Simulation summary

Formula  Symmetry  Case  Method  Remark  Result  expt.
BiZnBa$_{2}$Sb  Cmc2$_{1}$  -  HSE06  -  ρ$_{calc}$ 5.926 g/cm³; average nearest-neighbor distance 3.093 Å; a-axis lattice constant 4.830 Å; unit cell dimension b 18.08 Å; unit cell dimension c 8.611 Å; average bond length from Bi to its 2 closest atoms 3.060 Å  -
PtCoLa$_{2}$O$_{6}$  P2$_{1}$/c  -  optB88-vdW  -  largest atomic spin magnetic moment 2.382 μB  ordered moment = 2.8 μB (monoclinic double perovskite, for Co, 12 K, neutron powder diffraction)
Al$_{2}$AuPt  P2$_{1}$/c  -  AM05  doubtful: it includes the strain energy of another functional's geometry  ΔH$_{f}$ -0.6 eV/atom  -
Al$_{2}$CaSe$_{4}$  Cccm  In incorporated on the Al sublattice, 1 in every 12 substituted  HSE06  -  ΔE$_{sub}$ 1.2 eV  -
Mo4Co3  P6/mmm  V substituting for Mo (14-fold site), 25% V  PBEsol  doubtful  DOS within ~0.4 eV of E$_{F}$ 1.011 states/eV per atom  -
ilmenite-type SnCaO$_{3}$  -  -  TASK  -  theoretical largest energy gap near the Fermi level 4.928 eV; theoretical E$_{gap}$ (HOMO-LUMO) 4.928 eV  band gap = 4.4 eV (powder, optical absorption)
Mo$_{4}$W$_{2}$Nb  Fmmm  (110) facet, 5.1 Å thick  PBEsol  -  surface energy 3.3 J m⁻²  -
VZnInF$_{6}$  P312  (11-20) facet, 10.7 Å thick  r2SCAN  -  theoretical band gap 1.0 eV  -